First-principles data

Q: What does r²SCAN+rVV10 give for cubic Laves phase PrPt2?
A: The lattice parameter along the a axis is 7.756 Å.
When PrPt2 (Fd-3m) is measured, a = 7.709 Å.

Q: What does optB88-vdW give for dolomite CaMg(CO3)2 [R-3]?
A: The effective isotropic shear modulus μ is 47.2 GPa, the isotropic Young's modulus is 122 GPa, the isotropic Poisson's ratio is 0.290, the C11 is 207 GPa, the C12 is 69.5 GPa and the C13 is 60.6 GPa.
Experiment gives CaMg(CO3)2 (R-3) a shear modulus of 45.72 GPa (trigonal, 298 K, Hill average from measured single-crystal stiffnesses, ultrasonic pulse), a Young's modulus of 116.6 GPa (dolomite), a Poisson's ratio of 0.293 (295 K, Voigt-Reuss-Hill average of measured elastic constants), a C11 of 205 GPa (ultrasonic), a C12 of 71 GPa (ultrasonic) and a C13 of 57.4 GPa (ultrasonic).

Task: estimate the LDA result for bcc Ba.
Answer: lattice parameter along the a axis 4.757 Å
When it is measured, a = 5.02 Å (bcc).

Task: estimate the AM05 result for orthorhombic GdFeO3.
Answer: Gd spin moment 6.78 μB and Fe spin moment 2.52 μB

Task: estimate the rev-vdW-DF2 result for AuCu3-type YPt3.
Answer: V/N 17 Å³/atom
Experiment gives it a volume of 16.93 Å³/atom (diffraction).

Task: estimate the rVV10 result for YB6 [Pm-3m].
Answer: C33 453 GPa, C44 34.3 GPa and C66 34.3 GPa

Task: estimate the PBEsol result for CoF2 [P42/mnm].
Answer: lattice parameter along the a axis 4.623 Å and lattice parameter c 3.189 Å
Measurements on it find a = 4.7, c = 3.18 Å (rutile).

Task: estimate the PBE0 result for TiBr2 [P-3m1] (remark: in its own antiferromagnetic order).
Answer: magnetization M 0.0 μ_B/atom

Q: What does PBE0 give for Ca4PrO(BO3)3 [Cm]?
A: The E_f is -3.1 eV atom⁻¹.

Task: estimate the r²SCAN+D3 result for Mo2BC [Cmcm].
Answer: lattice parameter along the a axis 3.087 Å, length of lattice vector b 17.345 Å and lattice parameter c 3.054 Å

Q: What does vdW-DF3-opt2 give for ZrPt [Cmcm]?
A: The V/N is 19 Å³/atom.
When ZrPt (Pm-3m) is measured, the volume is 18.13 Å³/atom (diffraction).

Q: What does r²SCAN+D3 give for Li2In2GeS6 [Cc]?
A: The lattice parameter along the a axis is 12.196 Å, the length of lattice vector b is 7.063 Å, the lattice parameter c is 12.154 Å and the lattice parameter β is 110.29 deg.
Measurements on Li2In2GeS6 (Cc) find a = 12.165, b = 7.084, c = 12.131 Å (single crystal, 296 K, single-crystal diffraction, on the paper's own axes).